Within rVV10, SnPbGe2Te6 (P312) (-1% biaxial strain in the (0001) plane) is found to have a volume of 33.3 Å³/atom.
Within GFN1-xTB (tight binding), Ga₇P₂As₃Sb₂ (R3m) is found to have a volume of 24.9 Å³/atom.
Within PBEsol, MgZn5S5Se (Cm) is found to have a volume of 20.2 Å³/atom.
Within SevenNet-l3i5 (machine-learned potential), η-AuSn4 (Ccce) (+1.6% biaxial strain in the (010) plane) is found to have a volume of 26.6 Å³/atom. When unstrained AuSn4 (Aea2) is measured, the volume is 24.84 Å³/atom (diffraction).